r2SCAN+rVV10 predicts that tetragonal ordered Cs0.5K0.5TlCl2 (space group I4mm) has a cell volume per atom of 29.4 Å^3/atom. r2SCAN gives trigonal Ni2Ga3 (space group P-3m1) a cell volume per atom of 13.6 Å^3/atom. Experimentally, it has a volume of 13.89 Å³/atom (diffraction). PBE predicts that tetragonal AcPdPbBi (space group P4/nmm) has a cell volume per atom of 29.7 Å^3/atom. r2SCAN gives monoclinic aluminum orthotantalate (AlTaO4) (space group C2/m) a cell volume per atom of 11.8 Å^3/atom. As measured, it has a volume of 11.73 Å³/atom (diffraction).